Calculated properties

CoCl2 (cobalt(II) chloride) in Fd-3m; r²SCAN+U; maximum local magnetic moment: 2.68 μB; saturation magnetic polarisation Js: 0.54 T; energy advantage of parallel spin alignment over the best alternative arrangement: 1 meV per magnetic atom [experimental value: CoCl2 (rhombohedral, R-3m): ordered moment = 3.1 μB (for Co, neutron diffraction)]
U3P2Te2 in I213; PBE; maximum local magnetic moment: 2.24 μB; saturation magnetic polarisation Js: 0.55 T; magnitude of the spin polarization at the Fermi level: 96 %; energy advantage of parallel spin alignment over the best alternative arrangement: 50 meV per magnetic atom
Cr3TlO8 in C2/m; r²SCAN; maximum local magnetic moment: 2.20 μB; saturation magnetic polarisation Js: 0.00 T; energy advantage of parallel spin alignment over the best alternative arrangement: -19 meV per magnetic atom
Cr3Fe2K2O9 in P2; r²SCAN+U; maximum local magnetic moment: 3.66 μB; saturation magnetic polarisation Js: 0.00 T; magnitude of the spin polarization at the Fermi level: 0.0 %; energy advantage of parallel spin alignment over the best alternative arrangement: -117 meV per magnetic atom
TlFe4S5 in C2/m; r²SCAN; maximum local magnetic moment: 3.10 μB; saturation magnetic polarisation Js: 0.00 T; energy advantage of parallel spin alignment over the best alternative arrangement: -386 meV per magnetic atom
CrInCs2Cl6 in Cmmm; r²SCAN+U; maximum local magnetic moment: 3.42 μB; saturation magnetic polarisation Js: 0.00 T; energy advantage of parallel spin alignment over the best alternative arrangement: -11 meV per magnetic atom
Fe2OBr in P4/mmm; r²SCAN+rVV10; maximum local magnetic moment: 2.84 μB; saturation magnetic polarisation Js: 0.00 T; magnitude of the spin polarization at the Fermi level: 0.0 %; energy advantage of parallel spin alignment over the best alternative arrangement: -43 meV per magnetic atom
Li2YCo3O8 in R-3m; r²SCAN (remark: the magnetic order is undecided); maximum local magnetic moment: 0.52 μB; saturation magnetic polarisation Js: 0.16 T; magnitude of the spin polarization at the Fermi level: 100 %; energy advantage of parallel spin alignment over the best alternative arrangement: 0.0 meV per magnetic atom
CrFeLi2O4 in Pmm2; r²SCAN+U; maximum local magnetic moment: 3.89 μB; saturation magnetic polarisation Js: 0.00 T; energy advantage of parallel spin alignment over the best alternative arrangement: -64 meV per magnetic atom
W2HBr5 in Ama2; r²SCAN+U+rVV10; maximum local magnetic moment: 1.05 μB; saturation magnetic polarisation Js: 0.00 T; energy advantage of parallel spin alignment over the best alternative arrangement: -808.1 meV per magnetic atom
Mn9Be4Ga3 in P4/mmm; r²SCAN; maximum local magnetic moment: 3.73 μB; saturation magnetic polarisation Js: 1.18 T; magnitude of the spin polarization at the Fermi level: 55 %; energy advantage of parallel spin alignment over the best alternative arrangement: -38 meV per magnetic atom
Fe2Sr3LiN3 in Cccm; r²SCAN; maximum local magnetic moment: 2.41 μB; saturation magnetic polarisation Js: 0.00 T; energy advantage of parallel spin alignment over the best alternative arrangement: -143 meV per magnetic atom
VMnCu2Cl6 in R-3; PBE; maximum local magnetic moment: 4.30 μB; saturation magnetic polarisation Js: 0.11 T; energy advantage of parallel spin alignment over the best alternative arrangement: -37.6 meV per magnetic atom
CoIBr in I212121; r²SCANh; maximum local magnetic moment: 2.54 μB; saturation magnetic polarisation Js: 0.00 T; energy advantage of parallel spin alignment over the best alternative arrangement: -30 meV per magnetic atom
Cr2O3 (chromium(III) oxide) in R-3c; PBE; maximum local magnetic moment: 2.22 μB; saturation magnetic polarisation Js: 0.00 T; energy advantage of parallel spin alignment over the best alternative arrangement: -124 meV per magnetic atom [experimental value: ordered moment = 2.8 μB (for Cr, 4.2 K)]
Zn3Fe in P63/mmc; r²SCAN; maximum local magnetic moment: 2.72 μB; saturation magnetic polarisation Js: 0.00 T; magnitude of the spin polarization at the Fermi level: 0.0 %; energy advantage of parallel spin alignment over the best alternative arrangement: -23.1 meV per magnetic atom
SrCoB2O6 in R-3; r²SCAN+U; maximum local magnetic moment: 1.12 μB; saturation magnetic polarisation Js: 0.00 T; energy advantage of parallel spin alignment over the best alternative arrangement: -4 meV per magnetic atom
Co2FeZr in Fm-3m; r²SCAN; maximum local magnetic moment: 3.26 μB; saturation magnetic polarisation Js: 1.20 T; magnitude of the spin polarization at the Fermi level: 30 %; energy advantage of parallel spin alignment over the best alternative arrangement: 141 meV per magnetic atom
Al3Sc4FeO12 in P-6m2; HSE06; maximum local magnetic moment: 3.81 μB; saturation magnetic polarisation Js: 0.00 T
Cr3Ti3SiP2 in P-62m; r²SCAN; maximum local magnetic moment: 2.17 μB; saturation magnetic polarisation Js: 0.50 T; magnitude of the spin polarization at the Fermi level: 6 %; energy advantage of parallel spin alignment over the best alternative arrangement: 58 meV per magnetic atom
CsIrP2O8 in C2/m; HSE06; maximum local magnetic moment: 0.83 μB; saturation magnetic polarisation Js: 0.00 T; energy advantage of parallel spin alignment over the best alternative arrangement: -49 meV per magnetic atom
SnMnZr in P4/nmm; r²SCAN; maximum local magnetic moment: 3.85 μB; saturation magnetic polarisation Js: 0.67 T; magnitude of the spin polarization at the Fermi level: 15 %; energy advantage of parallel spin alignment over the best alternative arrangement: 9 meV per magnetic atom
FeOF (iron oxyfluoride) in P31m; r²SCAN+rVV10; maximum local magnetic moment: 3.76 μB; saturation magnetic polarisation Js: 0.61 T; energy advantage of parallel spin alignment over the best alternative arrangement: -345 meV per magnetic atom [experimental value: FeOF (tetragonal, P42/mnm): ordered moment = 4.8 μB (for Fe, neutron diffraction)]
SrCo3P4O14 in P21/c; r²SCAN+U; maximum local magnetic moment: 2.64 μB; saturation magnetic polarisation Js: 0.00 T; energy advantage of parallel spin alignment over the best alternative arrangement: -2 meV per magnetic atom
Fe5SiB2 in I4/mcm; PBE; maximum local magnetic moment: 2.06 μB; saturation magnetic polarisation Js: 1.30 T; magnitude of the spin polarization at the Fermi level: 34 %; energy advantage of parallel spin alignment over the best alternative arrangement: 26 meV per magnetic atom [experimental value: saturation moment per atom = 1.133 μB (tetragonal Cr5B3 type, ceramic, 5 K, SQUID magnetometry)]
Fe2CrRuO6 in R3; r²SCAN+U; maximum local magnetic moment: 3.88 μB; saturation magnetic polarisation Js: 0.46 T; energy advantage of parallel spin alignment over the best alternative arrangement: -107 meV per magnetic atom
AlGa4Cu3O12 in R3; r²SCAN (remark: the magnetic order is undecided); maximum local magnetic moment: 1.03 μB; saturation magnetic polarisation Js: 0.12 T; energy advantage of parallel spin alignment over the best alternative arrangement: -3.6 meV per magnetic atom
Mn4Y3CaSi4 in P4mm; r²SCAN; maximum local magnetic moment: 3.62 μB; saturation magnetic polarisation Js: 0.00 T; magnitude of the spin polarization at the Fermi level: 0.0 %; energy advantage of parallel spin alignment over the best alternative arrangement: -177 meV per magnetic atom
OsPbO3 in Fd-3m; r²SCAN; maximum local magnetic moment: 0.81 μB; saturation magnetic polarisation Js: 0.00 T; magnitude of the spin polarization at the Fermi level: 0.0 %; energy advantage of parallel spin alignment over the best alternative arrangement: -93 meV per magnetic atom
TcMnBa2O6 in P-3m1; r²SCAN+U; maximum local magnetic moment: 2.58 μB; saturation magnetic polarisation Js: 0.00 T; energy advantage of parallel spin alignment over the best alternative arrangement: -118 meV per magnetic atom
Ga3Fe9Ti4 in Pm-3m; PBE; maximum local magnetic moment: 2.26 μB; saturation magnetic polarisation Js: 0.00 T; magnitude of the spin polarization at the Fermi level: 0.0 %; energy advantage of parallel spin alignment over the best alternative arrangement: -105.7 meV per magnetic atom
Cr5Fe3S12 in P1; r²SCAN; maximum local magnetic moment: 3.57 μB; saturation magnetic polarisation Js: 0.32 T; energy advantage of parallel spin alignment over the best alternative arrangement: -132 meV per magnetic atom